First-principles data

[r²SCAN+rVV10] C₄₈H₂₀Cl₄ [P1̄]: mean atomic volume = 10.2 A^3/atom [measured: volume = 10.75 Å³/atom (200 K, diffraction)]
[DFT-r2SCAN] SrWNiP2 [I-4m2]: colour parameter L* = 72, a* (CIELAB colour) = -2, colour coordinate b* = 5, CIELAB chroma = 6
[r²SCAN+rVV10] CuMgCl₄ [P2₁/c]: electron effective mass at 29° from the normal to the bc plane = 14 m_0, electron effective mass along the b axis = 28 m_0
[DFT-r2SCAN] Sc3Fe2Sn4 [C2/m]: Fe spin moment magnitude (with SOC) = 2.66 μ_B
[DFT-r2SCAN] Ca₂YVO₆ [P2₁/c]: mean atomic volume = 12.3 A^3/atom
[r²SCAN+rVV10] C10H16N2O8 [P-1]: ΔE(VB1–VB2) = 0.02 eV
[r²SCAN+U] Ca2FeAl2Si3O12(OH) [P21/m]: modulus of rigidity = 65.0 GPa, tensile modulus = 165 GPa, Poisson's ratio ν = 0.27, density = 3.48 g/cm3, K = 119 GPa, universal anisotropy index (5G_V/G_R + K_V/K_R − 6) = 0.39 [measured: density = 3.4 g/cm³ (epidote)]
[DFT-r2SCAN] Ag3SI [R3]: ΔE(VB1–VB2) = 0.30 eV